Calculated properties

formula	space group	case	method	volume [Å³/atom]	experimental value
Co4GaInY4	C2, #5	magnetic ordering: ferromagnetic	r2SCAN	19.2	-
CGeO4	I-4, #82	-	PBEsol	11.0	-
In2Au2Sn3	I4/mmm	+1% uniaxial strain along [010]	PBEsol	23.0	-
Hg2SSnTe2	P-3m1, #164	-	PET-OMat-S (machine-learned potential)	27.6	-
HCl	Pm-3m	at 1.5 GPa	r²SCAN+rVV10	12.2	HCl (Cmc21) at ambient pressure: volume 19.77 Å³/atom (diffraction)
BiS3Sc	P-1, #2	P-1 configuration, 58% heteroatomic pairs	r2SCAN	25.1	-
C12H4I4Se2S4	P-1, #2	-	r²SCAN+rVV10	17.5	-
indium(III) telluride	Cmc21, #36	(001) plane strained biaxially by +1%	BEEF-vdW	37.8	unstrained In2Te3 (F-43m): volume 35.18 Å³/atom (diffraction)